Computed values

We ran PBEsol on CsAgCaTe2 [I-4m2] and found that its theoretical smallest direct gap is 1.675 eV.
We ran HSE06 on Zn₃S₂Te [No. 119] (-1.5% uniaxial strain along [001], other dimensions held) and found that its theoretical smallest direct gap is 2.277 eV.
Experiment gives MgSiP2 (chalcopyrite, I-42d) at ambient pressure a band gap of 2.34 eV (UV-vis-NIR transmittance). We ran MN15 on chalcopyrite MgSiP₂ (at 0.5 GPa) and found that its theoretical smallest direct gap is 3.160 eV.
When Li2BiSbSe4 [P2/m] is calculated with GW (G0W0 from HSE06), the theoretical smallest direct gap is 1.497 eV.
When HgCd₂Se₃ [No. 36] is calculated with N12 (remark: doubtful: the gap is so narrow that the bands may be crossed or inverted), the theoretical smallest direct gap is 0.124 eV.
As measured, unstrained CdSe (P63mc) has a band gap of 1.7 eV (300 K). We ran HSE06 on cadmoselite (CdSe) (+2% biaxial strain in the (10-10) plane, other dimensions held) and found that its theoretical smallest direct gap is 1.415 eV.
When SnRhV [No. 216] (on the lattice of TaRhSn) is calculated with WC, the theoretical smallest direct gap is 0.731 eV.
When Al₂Ca₂SrAs₄ [No. 12] is calculated with HSE06, the theoretical smallest direct gap is 1.305 eV.
When PbCdBr2I2 [C2/m] (+3.38% shear strain between [010] and [001]) is calculated with N12, the theoretical smallest direct gap is 2.733 eV.
We ran evGW@r2SCAN on stannite-type SnZnAg₂S₄ (+1% biaxial strain in the (001) plane) and found that its theoretical smallest direct gap is 1.393 eV.
We ran QSGW on Zn₂BeTe₃ [No. 156] (at 1 GPa) and found that its theoretical smallest direct gap is 3.564 eV.
When Mg₂SeTe [No. 156] (at 4.5 GPa) is calculated with revPBE0, the theoretical smallest direct gap is 3.592 eV.
We ran LDA on Zn₂BeCdS₄ [No. 160] (on the lattice of MgBeZn2S4) and found that its theoretical smallest direct gap is 1.873 eV.
We ran DD-RSH-CAM on Bi₂O₂Se [No. 139] (+1% uniaxial strain along [100], other dimensions held) and found that its theoretical smallest direct gap is 1.954 eV.
When BiGa₂SbO₈ [No. 71] (on the lattice of Al2BiSbO8) is calculated with HSE06, the theoretical smallest direct gap is 2.317 eV.
When KSbTe2 [R-3m] is calculated with GW (G0W0 from r2SCAN), the theoretical smallest direct gap is 1.746 eV.